DFT results

At the MACE-MPA-0 (machine-learned potential) level, monoclinic ordered In₀.₅Ga₀.₂₅Al₀.₂₅P₀.₇₅As₀.₂₅ (space group Cm) shows a formation energy of -0.4 eV per atom.
According to PBEsol, double perovskite Ba₂ScTaO₆ has a Poisson's ratio (Hill average) of 0.244, a longitudinal speed of sound in a polycrystal of 6.425 km/s, a transverse speed of sound in a polycrystal of 3.736 km/s and an elastic Debye temperature of 514.8 K.
According to rev-vdW-DF2, rhombohedral NaZnSeH (space group R-3m) has a volume of 19 Å³ per atom.
At the PBEsol level, rhombohedral lithium indium disulfide (space group R-3m) shows a formation energy of -0.9 eV per atom.
At the HSE06 level, tetragonal ordered Ga₀.₄Al₀.₆N (space group I4/mmm) (external pressure of 8 GPa) shows a computed smallest direct gap of 4.569 eV. Experimentally, Ga0.4Al0.6N (alloy, wurtzite, P63mc) has a band gap of 4.72 eV (film, 295 K, optical transmission).
At the PET-OMat-S (machine-learned potential) level, orthorhombic ordered ZrPTe₀.₅Se₀.₅ (space group Imm2) shows a shear modulus (Hill average) of 52.76 GPa, a Young's modulus (Hill average) of 132.1 GPa, a Poisson's ratio (Hill average) of 0.252, a longitudinal speed of sound in a polycrystal of 5.121 km/s, a transverse speed of sound in a polycrystal of 2.951 km/s and an elastic Debye temperature of 355.9 K.
At the HSE06+D3(BJ) level, monoclinic ordered Hf₀.₂₅Zr₀.₇₅S₀.₅SeTe₀.₅ (space group Cm) shows an energy of mixing from Zr2SSe2Te and Hf2SSe2Te in the Pm structure of 1.451 meV/atom.
At the HSE06 level, tetragonal BaCa₂Y (space group P4/mmm) shows a formation energy of 0.1 eV per atom.
At the PBEsol level, orthorhombic Mg₅Ag₃ (space group Cmmm) shows a formation energy of -0.2 eV per atom.
At the HSE06 level, orthorhombic ZrV₃C₄ (space group Pmmm) shows a lowest optical phonon at the zone centre (negative if imaginary) of -106.8 cm⁻¹.
According to PBEsol, orthorhombic CaSiPAs (space group I2₁2₁2₁) has a lowest optical phonon at the zone centre (negative if imaginary) of 60.29 cm⁻¹.
At the r²SCAN level, tetragonal CsMg₄PAs₂ (space group P4/mmm) (external pressure of 3 GPa) shows a lowest optical phonon at the zone centre (negative if imaginary) of 59.84 cm⁻¹, a mean electronic relative permittivity of 6.500 and a long-wavelength refractive index (mean over directions) of 2.549.
According to MACE-MPA-0 (machine-learned potential), Cs2Li2TiTe4 (space group C222) has a volume of 38 Å³ per atom.
According to MACE-MPA-0 (machine-learned potential), rhombohedral ordered AlP₀.₇₅As₀.₂₅ (space group R-3m) (remark: without LO-TO splitting) has a highest zone-center phonon of 288 cm⁻¹.
At the LDA level, Mg4SSeTe2 (space group R3m) shows a volume of 28 Å³ per atom.
At the rMS-RPBEl level, cubic MoRuNiAl (space group F-43m) shows a computed band gap of 0.0 eV.